DFT results

1. LaYSn2 (Amm2, orthorhombic): LDA N(E) within ~0.2 eV of EF 0.659 states/eV per atom, mean Fermi velocity ⟨vF⟩ 3.737 10⁵ m/s
2. MgZnSe2 (R3m, rhombohedral), -2.4% biaxial strain in the (0001) plane: GW (G₀W₀@PBE) calculated band gap 2.96 eV
3. AlNbO4 (I-4m2, tetragonal): PET-OMat-S (machine-learned potential) lowest ω_opt(Γ) (< 0 if imaginary) 164.2 cm⁻¹, average lattice thermal conductivity at 300 K 10.61 W/m-K, lattice contribution to the thermal conductivity normal to the c axis at 300 K 12.14 W/m-K, c-axis lattice thermal conductivity at 300 K 7.537 W/m-K, mean phonon thermal conductivity κph at 300 K, excluding phonon-isotope scattering 10.61 W/m-K [expt.: AlNbO4 (C2/m): thermal conductivity 2 W/(m K) (polycrystal, 90.6% dense, 298 K, laser flash with DSC heat capacity)]
4. alpha-GeSe (Pnma): PBEsol calculated minimum direct energy gap 0.757 eV [expt.: smallest direct gap 1.15 eV (single crystal, room-temperature absorption)]
5. AgIn2SnBi (P3m1): rVV10 ΔHf 0.06 eV atom⁻¹
6. Ca2La4PdPt5 (I4/mmm): PBEsol B0 81 GPa
7. Mg2Hg4Se5S (Cm, monoclinic): HSE06 calculated minimum direct energy gap 1.159 eV
8. LaNiON (Pmmm): optB88-vdW N(E) within ~0.4 eV of EF 0.583 states/eV per atom